DFT results

Q: What does r²SCAN+rVV10 give for rhombohedral rubidium thallium gallium chloride RbTlGa2Cl8 (space group R-3)?
A: The volume is 29.1 Å³/atom.

Task: estimate the r²SCAN+U result for monoclinic strontium silver nickel fluoride SrAgNiF6 (space group P2_1/c).
Answer: volume 13.8 Å³/atom

Q: What does r²SCAN+rVV10 give for orthorhombic rubidium magnesium selenide Rb2MgSe2 (space group Ibam)?
A: The volume is 33.1 Å³/atom.

Q: What does r2SCAN give for triclinic Na6Cu9P8O32 (space group P-1)?
A: The volume is 11.4 Å³/atom.
In experiments on it, the volume is 11.40 Å³/atom (diffraction).

Task: estimate the r2SCAN result for trigonal Mg-Nb-Rh compound Mg2NbRh3 (space group P-3m1).
Answer: volume 15.1 Å³/atom

Q: What does r2SCAN give for tetragonal Ir-Mo-Al compound Ir2MoAl (space group P4/mmm)?
A: The volume is 14.1 Å³/atom.

Q: What does r2SCAN give for Ti3Rh2Pd3 (space group P-62m)?
A: The volume is 15.2 Å³/atom.

Q: What does r²SCAN+rVV10 give for triclinic C15H12F3N3 (space group P-1)?
A: The volume is 9.3 Å³/atom.

Q: What does r2SCAN give for tetragonal copper tin arsenide Cu5SnAs (space group P4/mmm)?
A: The volume is 14.6 Å³/atom.

Task: estimate the r²SCAN+U+rVV10 result for trigonal CoRbSbCl6 (space group P312).
Answer: volume 30.4 Å³/atom

Q: What does r²SCAN+rVV10 give for C12H17PS (space group P1)?
A: The volume is 9.6 Å³/atom.

Task: estimate the r2SCAN result for orthorhombic Sc-In compound Sc3In5 (space group Cmmm).
Answer: volume 22.5 Å³/atom

Q: What does r2SCAN give for orthorhombic sodium indium oxide Na5InO4 (space group Pmmn)?
A: The volume is 15.2 Å³/atom.

Task: estimate the r²SCAN+rVV10 result for triclinic C24H20Cl2O2 (space group P-1).
Answer: volume 9.6 Å³/atom
In experiments on it, the volume is 10.53 Å³/atom (293 K, diffraction).

Task: estimate the r²SCAN+rVV10 result for RuBrCl3 (space group C2/m).
Answer: volume 24.1 Å³/atom

Q: What does r²SCAN+U give for monoclinic FeV2O10P2 (space group P2_1/c)?
A: The volume is 11.5 Å³/atom.

Q: What does r2SCAN give for monoclinic silver zinc fluoride Ag2ZnF6 (space group P2_1/c)?
A: The volume is 14.5 Å³/atom.

Task: estimate the r2SCAN result for tetragonal cesium thallium cadmium fluoride Cs2TlCd2F7 (space group I4/mmm).
Answer: volume 19.4 Å³/atom

Q: What does r2SCAN give for tetragonal Ca-In-Al compound Ca5In4Al (space group P4/mmm)?
A: The volume is 27.8 Å³/atom.

Task: estimate the r2SCAN result for orthorhombic barium gallium antimonide Ba6Ga2Sb (space group Immm).
Answer: volume 43.5 Å³/atom

Task: estimate the r2SCAN result for orthorhombic Ba-Au-Sn compound BaAuSn (space group Imm2).
Answer: volume 29.4 Å³/atom

Q: What does r²SCAN+U give for Co2FeF8 (space group Fmm2)?
A: The volume is 10.9 Å³/atom.

Task: estimate the r2SCAN result for rhombohedral yttrium uranium carbide YUC2 (space group R-3m).
Answer: volume 16.1 Å³/atom

Task: estimate the r2SCAN result for Sr2BiVO6 (space group Cmc21).
Answer: volume 16.5 Å³/atom

Task: estimate the r2SCAN result for Rh2In (space group Pnma).
Answer: volume 15.6 Å³/atom

Task: estimate the r2SCAN result for monoclinic barium yttrium neptunium oxide Ba2YNpO6 (space group C2/m).
Answer: volume 16.4 Å³/atom

Task: estimate the r2SCAN result for tetragonal La-Co compound La4Co (space group I4_1/amd).
Answer: volume 32.9 Å³/atom

Task: estimate the r2SCAN result for orthorhombic molybdenum iron silicide MoFeSi (space group Pnma).
Answer: volume 13.1 Å³/atom

Q: What does r2SCAN give for rhombohedral Ba-Pd-Pt-Zn compound BaPdPtZn (space group R3m)?
A: The volume is 23.5 Å³/atom.

Q: What does r2SCAN give for TlAlF4 (space group I4/mcm)?
A: The volume is 13.7 Å³/atom.
In the lab, it shows a volume of 14.11 Å³/atom (diffraction).

Q: What does r2SCAN give for rhombohedral Sc-Rh-Pd-Ag compound Sc4RhPd2Ag (space group R-3m)?
A: The volume is 18.1 Å³/atom.

Q: What does r²SCAN+rVV10 give for orthorhombic Y5Sb4Se (space group Immm)?
A: The volume is 28.4 Å³/atom.